Calculated properties

fluorite CdF$_2$, under biaxial strain of +2.4% in the (111) plane, other dimensions fixed; PBE; lowest optical-branch frequency at the BZ center (negative for an imaginary mode): 161.3 cm^-1; average high-frequency dielectric constant: 2.835; static refractive index n(0) averaged over directions: 1.684; extraordinary minus ordinary refractive index: 0.006 [observed: unstrained CdF2 (fluorite, Fm-3m): electronic permittivity = 2.4 (80 K), refractive index = 1.576 (single crystal, at 589 nm)]
LaCuOSe [P4/nmm], +1% biaxial strain in the (001) plane; PET-MAD-S 1.6 (machine-learned potential); atomic volume: 18.2 Å³ per atom [observed: unstrained LaCuOSe (P4/nmm): volume = 18.19 Å³/atom (diffraction)]
VNb$_2$WC$_4$ [#25]; MACE-MPA-0 (machine-learned potential); G$_H$: 117.0 GPa; VRH Young's modulus: 314.7 GPa
Fe$_2$PtNi [#10], under uniaxial strain of +3% in the [010] direction, other dimensions fixed; PBEsol; magnetization M: 1.64 μB per atom
GeSnO$_4$ [#113]; RPBE; electron effective mass m*: 0.20 mₑ
InScN$_2$ [#156]; vdW-DF; computed direct band gap: 0.719 eV
Ni$_4$GeSi$_3$ [#6], under biaxial strain of +2.4% in the (001) plane; PBEsol; distance from Ni to its farthest first-shell neighbor: 2.841 Å; ε$_⊥$ (normal to the (001) plane): -2.657 %
ZrTi3N4 [Imma]; LDA (remark: doubtful: it includes the strain energy of another functional's geometry); enthalpy of formation: -2.13 eV per atom
CdZn$_3$S$_3$Se [#8], under biaxial strain of +0.8% in the (001) plane; r²SCAN; static relative permittivity: 9.0
Ga5AlP6 [P3m1], -0.5% uniaxial strain along [1-100]; GLLB-SC; directionally averaged hole effective mass (harmonic mean): 0.309 mₑ
PtPdSi [#189], under biaxial strain of -1.5% in the (0001) plane; r²SCAN+SOC; average DOS within approximately ±0.2 eV of the Fermi level: 0.180 states/eV per atom; strain energy: 5.337 meV per atom; average in-plane stress (tensile positive): -4.002 GPa
Mn6FePd [Pm-3]; PBE (remark: not the ground state; doubtful: the average over energy may be far from the value at the Fermi level itself, and can even change the other way); average DOS within approximately ±0.2 eV of the Fermi level: 1.385 states/eV per atom
PtPdSe$_4$ [#14], under biaxial strain of -0.5% in the (001) plane; rev-vdW-DF2; distance from Se to its farthest first-shell neighbor: 2.480 Å; ε$_⊥$ (normal to the (001) plane): 0.211 %
LaAlS3 [I-4m2]; PBE (remark: doubtful); directionally averaged hole effective mass (harmonic mean): 1.487 mₑ
pyrochlore La$_2$Zr$_2$O$_7$; WC; computed direct band gap: 3.867 eV
InAs [#71]; r²SCAN+D3(BJ); average DOS within approximately ±0.4 eV of the Fermi level: 0.502 states/eV per atom